DFT results

An atomically thin sheet of TaHfS2Te2 (+0.5% equibiaxial in-plane strain) was studied in LDA, where its mean density of states in a window of roughly ±0.2 eV centred on E<sub>F</sub> equals 0.525 states/eV per atom, its strain energy per atom equals 0.312 meV atom⁻¹ and its average in-plane stress (tensile positive) equals 0.392 N/m.
dyscrasite (Ag<sub>3</sub>Sb) (space group Pmm2) ([001], [010] shear strain component = +1.5%) was studied in PBE, where its mean density of states in a window of roughly ±0.2 eV centred on E<sub>F</sub> equals 0.292 states/eV per atom, its average electron speed at the Fermi level equals 9.400 10⁵ m/s, its strain energy per atom equals 0.323 meV atom⁻¹ and its τ<sub>shear</sub> equals 0.348 GPa.
monoclinic intermetallic Rh<sub>2</sub>AgCu<sub>3</sub> (space group Pm) was studied in RPBE, where its mean density of states in a window of roughly ±0.2 eV centred on E<sub>F</sub> equals 0.865 states/eV per atom.
Within AM05, cubic CuS (copper sulfide) (space group Fm-3m) (at the lattice parameters of CuSe) is found to have a mean density of states in a window of roughly ±0.2 eV centred on E<sub>F</sub> of 0.613 states/eV per atom and an average electron speed at the Fermi level of 6.799 10⁵ m/s.
hexagonal RuWCN (space group P-6m2) was studied in LAK, where its mean density of states in a window of roughly ±0.2 eV centred on E<sub>F</sub> equals 0.656 states/eV per atom.
Within WC, hexagonal intermetallic AgAu<sub>4</sub>Sn (space group P-6m2) is found to have a mean density of states in a window of roughly ±0.2 eV centred on E<sub>F</sub> of 0.231 states/eV per atom.
Within PBE, 1T-WS<sub>2</sub> (space group P-3m1) is found to have a mean density of states in a window of roughly ±0.2 eV centred on E<sub>F</sub> of 0.372 states/eV per atom and an average electron speed at the Fermi level of 4.455 10⁵ m/s.
δ-WN (-0.8% [1-100] uniaxial strain) was studied in LDA, where its mean density of states in a window of roughly ±0.2 eV centred on E<sub>F</sub> equals 0.481 states/eV per atom, its average electron speed at the Fermi level equals 7.409 10⁵ m/s, its strain energy per atom equals 1.161 meV atom⁻¹ and its uniaxial tensile stress (negative in compression) equals -4.724 GPa.
Within revPBE, a sheet of Fe2SbPSe6 (+3% biaxial strain in its plane) is found to have a mean density of states in a window of roughly ±0.2 eV centred on E<sub>F</sub> of 0.731 states/eV per atom, a DOS spin polarization near E<sub>F</sub> of -82.27 % and a maximum atom-resolved spin moment of 0.850 μB.
Within r²SCAN, orthorhombic NiGe (space group Pnma) (-3% biaxial strain in the (010) plane, other dimensions held) is found to have a mean density of states in a window of roughly ±0.2 eV centred on E<sub>F</sub> of 0.262 states/eV per atom.
Within LDA, Ru3Co (space group Pmm2) (on the lattice of Ru3Ir) is found to have a mean density of states in a window of roughly ±0.2 eV centred on E<sub>F</sub> of 1.151 states/eV per atom, a DOS spin polarization near E<sub>F</sub> of 2.45 % and a maximum atom-resolved spin moment of 0.258 μB.
Within r²SCAN, hexagonal intermetallic CeCuSn (space group P6<sub>3</sub>mc) is found to have a mean density of states in a window of roughly ±0.2 eV centred on E<sub>F</sub> of 1.531 states/eV per atom, a DOS spin polarization near E<sub>F</sub> of 95.80 % and a maximum atom-resolved spin moment of 0.868 μB.
tetragonal intermetallic Co<sub>2</sub>PtPd (space group P4/mmm) was studied in PBE, where its mean density of states in a window of roughly ±0.2 eV centred on E<sub>F</sub> equals 1.198 states/eV per atom, its average electron speed at the Fermi level equals 3.144 10⁵ m/s, its DOS spin polarization near E<sub>F</sub> equals -71.94 %, its maximum atom-resolved spin moment equals 1.915 μB, its direction-averaged Drude plasma frequency equals 6.483 eV and its unscreened plasma energy in the basal plane equals 6.695 eV.
Within PBEsol, tetragonal intermetallic FeCo<sub>4</sub>Ni<sub>3</sub> (space group P-4m2) (remark: doubtful) is found to have a mean density of states in a window of roughly ±0.2 eV centred on E<sub>F</sub> of 1.706 states/eV per atom, a DOS spin polarization near E<sub>F</sub> of -16.42 % and a maximum atom-resolved spin moment of 1.766 μB.
tetragonal TaVN<sub>2</sub> (tantalum vanadium nitride) (space group P4/mmm) was studied in PBEsol (remark: not the ground state; doubtful), where its mean density of states in a window of roughly ±0.2 eV centred on E<sub>F</sub> equals 0.707 states/eV per atom and its average electron speed at the Fermi level equals 4.858 10⁵ m/s.
cubic TiAs (titanium arsenide) (space group Fm-3m) (-1.5% isotropic strain within the (001) plane) was studied in LDA, where its mean density of states in a window of roughly ±0.2 eV centred on E<sub>F</sub> equals 0.773 states/eV per atom and its average electron speed at the Fermi level equals 4.350 10⁵ m/s.
LiZrS2 (space group R3m) was studied in PBE, where its mean density of states in a window of roughly ±0.2 eV centred on E<sub>F</sub> equals 0.383 states/eV per atom and its average electron speed at the Fermi level equals 5.133 10⁵ m/s.
rock-salt TiN (space group Fm-3m) was studied in PBE, where its mean density of states in a window of roughly ±0.2 eV centred on E<sub>F</sub> equals 0.407 states/eV per atom and its average electron speed at the Fermi level equals 7.265 10⁵ m/s.
Within PBE+D3(BJ), hexagonal HfReS<sub>2</sub>Se<sub>2</sub> (space group P-6m2) is found to have a mean density of states in a window of roughly ±0.2 eV centred on E<sub>F</sub> of 0.421 states/eV per atom.
tetragonal intermetallic RuNiTi<sub>2</sub> (space group P4/mmm) (under 6 GPa) was studied in PBE, where its mean density of states in a window of roughly ±0.2 eV centred on E<sub>F</sub> equals 1.000 states/eV per atom.
SbVP2I2 (space group P-6m2) was studied in LDA, where its mean density of states in a window of roughly ±0.2 eV centred on E<sub>F</sub> equals 0.579 states/eV per atom.
Within PBE, hexagonal intermetallic NbWCo<sub>6</sub> (space group P-6m2) (+2.4% isotropic strain within the (0001) plane) is found to have a mean density of states in a window of roughly ±0.2 eV centred on E<sub>F</sub> of 0.975 states/eV per atom.
La2MnFeO6 (space group R-3) was studied in PBE+U (remark: not the ground state), where its mean density of states in a window of roughly ±0.2 eV centred on E<sub>F</sub> equals 0.213 states/eV per atom, its DOS spin polarization near E<sub>F</sub> equals -100 % and its maximum atom-resolved spin moment equals 4.041 μB.
orthorhombic ZrCo<sub>3</sub>Si<sub>4</sub> (zirconium cobalt silicide) (space group Pmm2) (at the lattice parameters of ZrTi<sub>3</sub>Si<sub>4</sub>) was studied in PBE, where its mean density of states in a window of roughly ±0.2 eV centred on E<sub>F</sub> equals 0.728 states/eV per atom, its DOS spin polarization near E<sub>F</sub> equals -30.73 % and its maximum atom-resolved spin moment equals 1.083 μB.
A freestanding sheet of ReMoS<sub>4</sub> (rhenium molybdenum sulfide) was studied in PBEsol, where its mean density of states in a window of roughly ±0.2 eV centred on E<sub>F</sub> equals 0.496 states/eV per atom.
Within r²SCAN+SOC, rutile-type WO<sub>2</sub> (-3% biaxial strain in (110), no Poisson relaxation) is found to have a mean density of states in a window of roughly ±0.2 eV centred on E<sub>F</sub> of 0.196 states/eV per atom.
Within r²SCAN, cubic intermetallic Ni<sub>4</sub>Mn<sub>3</sub>Al (space group Im-3m) is found to have a mean density of states in a window of roughly ±0.2 eV centred on E<sub>F</sub> of 0.549 states/eV per atom, a DOS spin polarization near E<sub>F</sub> of -41.61 % and a maximum atom-resolved spin moment of 3.766 μB.
B2 CuZr (-0.5% [110] uniaxial strain) was studied in LAK, where its mean density of states in a window of roughly ±0.2 eV centred on E<sub>F</sub> equals 1.458 states/eV per atom and its average electron speed at the Fermi level equals 2.738 10⁵ m/s.
Within PBEsol, hcp Ni (space group P6<sub>3</sub>/mmc) (-2.4% biaxial strain in (11-20), no Poisson relaxation) is found to have a mean density of states in a window of roughly ±0.2 eV centred on E<sub>F</sub> of 1.907 states/eV per atom, an average electron speed at the Fermi level of 2.191 10⁵ m/s, a DOS spin polarization near E<sub>F</sub> of -82.43 %, a maximum atom-resolved spin moment of 0.608 μB, a strain energy per atom of 21.14 meV atom⁻¹ and an average in-plane stress (σ<sub>xx</sub> + σ<sub>yy</sub>)/2 (tensile > 0) of -14.09 GPa. In the lab, unstrained Ni (Fm-3m) shows an ordered moment of 0.6 μB (for Ni, reduced to saturation at 0 K).
cubic NiSi (nickel silicide) (space group Pm-3m) (at the lattice parameters of NiAl) was studied in PBE, where its mean density of states in a window of roughly ±0.2 eV centred on E<sub>F</sub> equals 0.389 states/eV per atom, its average electron speed at the Fermi level equals 6.429 10⁵ m/s and its maximum atom-resolved spin moment equals 0.000 μB.
Within PBEsol, cubic NiSi<sub>2</sub> (nickel silicide) (space group Fm-3m) (-1.6% isotropic strain within the (110) plane) is found to have a mean density of states in a window of roughly ±0.2 eV centred on E<sub>F</sub> of 0.294 states/eV per atom, an average electron speed at the Fermi level of 6.401 10⁵ m/s, a strain energy per atom of 5.324 meV atom⁻¹ and an average in-plane stress (σ<sub>xx</sub> + σ<sub>yy</sub>)/2 (tensile > 0) of -4.179 GPa.
Within PBEsol, Si4C3Ge (space group Pm) (+1% biaxial strain in the (001) plane) is found to have a mean density of states in a window of roughly ±0.2 eV centred on E<sub>F</sub> of 0.130 states/eV per atom, a strain energy per atom of 2.258 meV atom⁻¹ and an average in-plane stress (σ<sub>xx</sub> + σ<sub>yy</sub>)/2 (tensile > 0) of 3.027 GPa.